Q: What does PET-OMat-S (machine-learned potential) give for Sn3Ge12Pb [No. 156]?
A: The atomic volume is 27.5 Å^3/atom.

Q: What does PBEsol give for Ge3C2 [I-4m2]?
A: The atomic volume is 14.2 Å^3/atom.

Task: estimate the rVV10 result for C16H24Cl2N2O4 [No. 2] (-2% (001) biaxial strain).
Answer: atomic volume 8.4 Å^3/atom
As measured, unstrained C16H24Cl2N2O4 (P-1) has a volume of 8.71 Å³/atom (100 K, diffraction).

Q: What does SevenNet-l3i5 (machine-learned potential) give for AlLiF6 [No. 225]?
A: The atomic volume is 14.2 Å^3/atom.

Task: estimate the SevenNet-0 (machine-learned potential) result for MgTaOs2 [No. 123] (remark: doubtful: it relaxed to a cell whose proportions differ from the given one's by over 8%).
Answer: atomic volume 16.5 Å^3/atom

Task: estimate the rev-vdW-DF2 result for SO2Cl2 [No. 43].
Answer: atomic volume 21.0 Å^3/atom

Q: What does r2SCAN give for KB6 [No. 221]?
A: The atomic volume is 10.7 Å^3/atom.

Q: What does TM give for MgIn2SnN4 [No. 25]?
A: The atomic volume is 14.1 Å^3/atom.

Task: estimate the MS1 result for Ra2LaOsO6 [No. 225].
Answer: atomic volume 16.4 Å^3/atom

Q: What does CHGNet 0.3.0 (machine-learned potential) give for NaLiBa2Nb4O12 [No. 139] (under 6 GPa pressure)?
A: The atomic volume is 12.8 Å^3/atom.

Task: estimate the PBEsol result for γ-CsPbI3.
Answer: atomic volume 43.5 Å^3/atom
When it is measured, the volume is 47.46 Å³/atom (295 K, diffraction).

Q: What does MACE-MPA-0 (machine-learned potential) give for HgTa2O6 [No. 136]?
A: The atomic volume is 13.2 Å^3/atom.

Q: What does OFR2 give for Rb2SrF2I2 [No. 139]?
A: The atomic volume is 30.8 Å^3/atom.

Q: What does r²SCAN+D3(BJ) give for C4H11NO2Te [No. 31] (remark: doubtful: it relaxed to a cell whose proportions differ from the given one's by over 8%)?
A: The atomic volume is 9.0 Å^3/atom.

Q: What does PBEsol give for MgCdMn4S2Se4 [No. 1] (remark: not the ground state)?
A: The atomic volume is 24.2 Å^3/atom.

Q: What does HSE06 give for Zr2NbMn2 [No. 71]?
A: The atomic volume is 17.0 Å^3/atom.

Task: estimate the vdW-DF2 result for monteponite (CdO).
Answer: atomic volume 14.6 Å^3/atom
Experiment gives it a volume of 12.94 Å³/atom (diffraction).

Task: estimate the SevenNet-l3i5 (machine-learned potential) result for HfAu4 [No. 139].
Answer: atomic volume 18.9 Å^3/atom

Task: estimate the PBEsol result for scheelite-type ZrSiO4 (under 12 GPa pressure).
Answer: atomic volume 9.4 Å^3/atom
Experimentally, ZrSiO4 (I41/a) at ambient pressure has a volume of 9.81 Å³/atom (diffraction).

Q: What does PBEsol give for Zr4SnC2Sb [No. 187]?
A: The atomic volume is 17.6 Å^3/atom.

Q: What does PBEsol give for Zr2NbW8 [No. 12] (under 6 GPa pressure)?
A: The atomic volume is 16.2 Å^3/atom.

Q: What does SevenNet-l3i5 (machine-learned potential) give for Sr6SSe3Te2 [No. 12]?
A: The atomic volume is 32.9 Å^3/atom.

Task: estimate the r2SCAN result for L12 Ni3Ge [No. 221].
Answer: atomic volume 11.0 Å^3/atom

Q: What does rev-vdW-DF2 give for PoSe2 [No. 166] ([1-100] axis strained uniaxially by +3%)?
A: The atomic volume is 29.6 Å^3/atom.

Q: What does MACE-MPA-0 (machine-learned potential) give for MnFe5GeGa [No. 38]?
A: The atomic volume is 12.1 Å^3/atom.

Task: estimate the PBEsol result for EuAgTeF [No. 129].
Answer: atomic volume 21.0 Å^3/atom

Task: estimate the PBEsol result for HfNbInC [P-3m1].
Answer: atomic volume 16.3 Å^3/atom

Task: estimate the PBEsol result for Sc5CuSe6S2 [R3m].
Answer: atomic volume 22.7 Å^3/atom

Task: estimate the PBEsol result for MnB4 [No. 58] (+2% (100) biaxial strain).
Answer: atomic volume 7.4 Å^3/atom
Experiment gives unstrained MnB4 (C2/m) a volume of 7.33 Å³/atom (diffraction).

Q: What does HSE06+D3 give for CO2 [Pa-3]?
A: The atomic volume is 15.3 Å^3/atom.
As measured, CO2 (Pa-3) has a volume of 14.82 Å³/atom (150 K, diffraction).

Q: What does PBEsol give for SnPb3STe3 [No. 156]?
A: The atomic volume is 38.8 Å^3/atom.

Task: estimate the SevenNet-0 (machine-learned potential) result for V2NbCo3 [No. 123] (remark: doubtful: it relaxed to a cell whose proportions differ from the given one's by over 8%).
Answer: atomic volume 12.5 Å^3/atom